DFT results

SrTi3O7 [P2_1/m, monoclinic] was studied in hybrid DFT (HSE06), where its computed minimum direct energy gap equals 4.57 eV, its ρ equals 4.27 g cm⁻³ and its energy above the convex hull of competing phases equals 4 meV atom⁻¹.

Within hybrid DFT (HSE06), Sb2TeS2 [C2/m, monoclinic] is found to have a computed minimum direct energy gap of 1.74 eV.

Pb3GeTe4 [Pm-3m] was studied in hybrid DFT (HSE06), where its computed minimum direct energy gap equals 0.59 eV.

Ba6N3H2Br [P-3m1, trigonal] was studied in hybrid DFT (HSE06), where its computed minimum direct energy gap equals 2.00 eV.

Within hybrid DFT (HSE06), Bi3ScO6 [R-3, rhombohedral] is found to have a computed minimum direct energy gap of 3.07 eV.

Within hybrid DFT (HSE06), Ge3As2Te6 [R-3m] is found to have a computed minimum direct energy gap of 0.53 eV and a computed band gap in the presence of spin-orbit coupling of 0.27 eV.

Experiment gives Mg3N2 (Ia-3) a band gap of 2.8 eV. Mg3N2 [I4/mmm] was studied in DFT (r2SCAN), where its computed minimum direct energy gap equals 0.88 eV.

chromium(II) orthosilicate (Cr2SiO4) [Fddd, orthorhombic] was studied in r2SCAN+U, where its computed minimum direct energy gap equals 2.70 eV.